First-principles data

compound	symmetry	system	theory	remark	result	expt.
BeO	P6_3/m	-	HSE06	-	theoretical band gap 8.26 eV	BeO (wurtzite, P63mc): band gap 10.6 eV
Sc2NiAl	Pmm2	-	r2SCAN	-	theoretical band gap 0.00 eV	-
PbSr3S4	P4/mmm	-	r2SCAN	without LO-TO splitting	maximum zone-center phonon frequency (no LO-TO splitting) 244 1/cm	-
LaTeF	P-6m2	-	r2SCAN	-	bulk modulus B0 71 GPa	-
MoZrSe3Te	P3m1	-	OFR2	-	DOS within ~0.2 eV of EF 0.377 states/eV per atom	-
YBiO3	R-3	-	revTPSS	doubtful: it includes the strain energy of another functional's geometry	formation enthalpy -2.38 eV/atom	-
Sr2MgSbAs	Cmc21	-	AK13	-	relative permittivity εr (electronic contribution, averaged over directions) 6.886; orientationally averaged refractive index in the long-wavelength limit 2.624	-
B1 KF	-	+1.6% biaxial strain in the (111) plane, other dimensions held	HSE06	-	theoretical direct band gap 7.898 eV; strain energy 1.738 meV atom⁻¹; mean in-plane stress (negative in compression) 1.083 GPa	unstrained KF (rocksalt, Fm-3m): band gap 10.7 eV
CuIrBa2	R3m	-	optPBE-vdW	without LO-TO splitting	maximum zone-center phonon frequency (no LO-TO splitting) 177 1/cm	-
La2CuPtAu2Ge4	C222	-	vdW-DF-C09	-	DOS within ~0.4 eV of EF 0.346 states/eV per atom	-
CuSn	R-3m	-	WC	doubtful	Fermi-surface average of vF 12.29 10⁵ m/s	-
AlCdSbSe	R3m	-	PET-OMat-S (machine-learned potential)	-	formation enthalpy -0.42 eV/atom	-